the (1 1 0) intermetallic RuNiAl<sub>3</sub> surface [I4mm] (4.3 Å film) was studied in PET-OMat-S (machine-learned potential), where its γ<sub>surf</sub> equals 1.7 J m⁻². Within PBEsol, intermetallic BeTa<sub>3</sub>Ga [Cmmm] is found to have a density of states within about 0.4 eV of the Fermi energy of 0.517 states/eV per atom. Within PBEsol, the (1 0 0) ZnPbPF surface [P4/nmm] (4.0 Å film) is found to have a γ<sub>surf</sub> of 0.5 J m⁻². Within HSEsol, CdI2-type MgI<sub>2</sub> [P-3m1] is found to have a calculated widest DOS gap near the Fermi level E<sub>F</sub> of 4.406 eV and a calculated HOMO-LUMO energy gap ΔE<sub>HL</sub> of 4.406 eV. The (110) surface of B2 HfRu [Pm-3m] (11.3 Å film) was studied in PBE, where its density of states within about 0.2 eV of the Fermi energy equals 0.588 states/eV per atom. Within PBEsol, the (0 0 1) B1 PbS surface (14.7 Å film) is found to have an ionization potential of 4.3 eV. In the lab, PbS (Fm-3m) shows an ionisation energy of 5 eV (photoemission threshold). Within PBE, Al<sub>3</sub>Nb<sub>3</sub>N<sub>8</sub> (aluminum niobium nitride) [Pm] is found to have a mean atomic volume of 14 Å³/atom. Within PBE, Zn3CdHg2S6 [P1] is found to have a harmonic mean of the directional hole effective masses of 0.277 m₀ and an excess enthalpy over a mechanical mixture of Cm ZnHgS<sub>2</sub> and Cm ZnCdS<sub>2</sub> of -0.188 meV atom⁻¹. Within LDA, the (0 1 0) intermetallic NbMn surface [Cmmm] (13.4 Å film) is found to have a net magnetization of 0.1 μB/atom. Within optB88-vdW, a sheet of Ti3SnS8 [P-3m1] (1 layer) (remark: doubtful) is found to have a density of states within about 0.2 eV of the Fermi energy of 0.081 states/eV per atom. V<sub>P</sub><sup>×</sup> (site 1 of 3) in Ga<sub>2</sub>NP [P3m1] (36-atom cell, from the pure elements) was studied in PBE+D3(BJ) (remark: doubtful: it includes the strain energy of another functional's geometry), where its energy of formation equals 1.7 eV. A sheet of FeSe [P4/nmm] (2 layers) was studied in vdW-DF-C09 (remark: doubtful), where its electron work function equals 4.4 eV. When FeSe (P4/nmm) is measured, the work function is 5.05 eV (on the (001) face, by laser photoemission, on a cleaved crystal). S<sub>Cl</sub> in rock-salt LiCl [Fm-3m] (1 in 27) was studied in PBEsol, where its net spin magnetic moment per cell equals 1 Bohr magnetons and its maximum site-projected spin moment equals 0.382 Bohr magnetons. A sheet of Sc2F3Br3 [R3] (3 layers) was studied in PBE0+D3(BJ), where its calculated E<sub>g</sub> equals 3.5 eV. ordered HfSn<sub>0.5</sub>Ge<sub>0.5</sub>O<sub>4</sub> [I-4m2] was studied in HSE06@PBE, where its calculated E<sub>g</sub> equals 5.0 eV. ordered Mg<sub>0.25</sub>Cd<sub>0.5</sub>Zn<sub>0.25</sub>S [Cm] was studied in PET-OMAD-S+D3(BJ) (machine-learned potential), where its lowest optical phonon frequency at Γ (imaginary shown as negative) equals 44.49 1/cm. Within LDA, the (0 0 1) intermetallic MgAg<sub>2</sub> surface [Immm] (17.7 Å film) is found to have an average nearest-neighbor distance of 2.792 Å, a slab thickness d between the centres of the outermost atoms of 15.80 Å and a closest atom–atom distance of 2.763 Å. AlGa3As4 [Cm] was studied in MACE-MPA-0 (machine-learned potential), where its mean atomic volume equals 24 Å³/atom. W3MoSi8 [Cmmm] was studied in PET-OMAD-S (machine-learned potential), where its modulus of rigidity (Hill average) equals 166.2 GPa and its Young's modulus (Voigt–Reuss–Hill average) equals 395.4 GPa. Within PET-OMAD-S (machine-learned potential), B1 HfC is found to have a ΔH<sub>f</sub> of -1.0 eV/atom. Experimentally, HfC (Fm-3m) has a formation enthalpy of -1.08 eV/atom (fcc metal sublattice, 298 K). Within HSE06, the (0 0 1) Li<sub>2</sub>HOI surface [Pnma] (9.9 Å film) is found to have a calculated E<sub>g</sub> (direct) of 4.736 eV. Within GFN1-xTB (tight binding), ordered Sn<sub>0.25</sub>Ge<sub>0.5</sub>Si<sub>0.25</sub> [Cm] is found to have an excess enthalpy over a mechanical mixture of R3m Ge<sub>3</sub>Si and R3m Sn<sub>3</sub>Si of -161.2 meV atom⁻¹. The (1 0 0) surface plane of PdNiGe (palladium nickel germanide) [Pmn2<sub>1</sub>] (3.9 Å film) was studied in r²SCAN, where its electron work function equals 4.7 eV. Within r²SCAN, a (100)-oriented film of InSb (indium antimonide) (about 12 Å thick, with N for the outermost Sb) (remark: doubtful) is found to have an electron work function of 4.5 eV. Within PET-OMat-S (machine-learned potential), the (0 1 0) B27 TiSi surface (7.3 Å film) is found to have a γ<sub>surf</sub> of 1.9 J m⁻². the (0 1 0) ordered GeS<sub>0.5</sub>Se<sub>0.5</sub> surface [Cm] (9.6 Å film) was studied in PBEsol, where its γ<sub>surf</sub> equals 0.4 J m⁻². TiSSe [P6<sub>3</sub>mc] was studied in PBE+D3(BJ), where its density of states within about 0.2 eV of the Fermi energy equals 0.259 states/eV per atom. Within PBEsol, the (1 1 0) β-SiC surface (6.2 Å film, hydrogen-capped) is found to have an ionization potential of 5.2 eV. Bi<sub>Se</sub> (next to 2 Sn and 1 Zr) in ZrSnSe<sub>4</sub> (zirconium tin selenide) [P2/m] (1 in 16) was studied in PBE+D3(BJ), where its lattice constant a equals 5.880 Å, its lattice constant b equals 3.769 Å, its unit cell dimension c equals 6.938 Å, its average bond length at the dopant site (3 nearest neighbors) equals 3.098 Å and its ΔV<sub>atom</sub>/V<sub>atom</sub> equals 1.876 %. Within PBE, Ti<sub>2</sub>ZrVO<sub>8</sub> (titanium zirconium vanadium oxide) [C222] is found to have a mean atomic volume of 12 Å³/atom. Within PBEsol, the (1 0 0) intermetallic NbTi surface [Cmmm] (9.7 Å film) is found to have an electron work function of 3.5 eV. the (1 1 0) zinc-blende BeS surface (5.2 Å film) was studied in PBEsol (remark: doubtful: it includes the strain energy of another functional's geometry), where its γ<sub>surf</sub> equals 0.8 J m⁻².